Simulation summary

Calculations on CoB [Pnma] (+3% biaxial strain in the (010) plane) with DFT-r2SCAN yield a volume of 7.8 Å^3/atom. When unstrained CoB (Pnma) is measured, the volume is 7.86 Å³/atom (diffraction). Calculations on In3GaB2Sb6 [P3m1] with DFT-PBEsol yield a B0 of 53 GPa. Calculations on TaRuCu [I4mm] with r²SCAN-L yield a ΔHf of -0.17 eV/atom. With DFT-PBEsol, we obtain for Nb11Os [Immm] a density of states N(E) averaged over approximately EF ± 0.4 eV of 1.082 states/eV per atom, a Hill-averaged shear modulus GH of 45.45 GPa, an aggregate Young's modulus Y (VRH) of 126.7 GPa, a Hill-averaged Poisson ratio of 0.394, a longitudinal acoustic velocity (polycrystalline average) of 5.148 km s⁻¹ and a shear sound speed (polycrystalline) of 2.152 km s⁻¹. Calculations on Ru4Ni3PdP4 [P-43m] with DFT-r2SCAN yield a calculated band gap of 0.00 eV. With SevenNet-0 (machine-learned potential), we obtain for YZrPb [P4/nmm] a Hill-averaged shear modulus GH of 11.81 GPa, an aggregate Young's modulus Y (VRH) of 33.58 GPa, a C11 of 79.21 GPa, a C12 of 75.19 GPa, a C13 of 60.22 GPa and a C33 of 90.76 GPa. Calculations on InGeTe2 [R-3m] (-1.5% biaxial strain in the (0001) plane) with rev-vdW-DF2 yield a volume of 29.1 Å^3/atom. Calculations on Ag2B2Te3Se [C2] with DFT-r2SCAN yield a ΔHf of 0.08 eV/atom.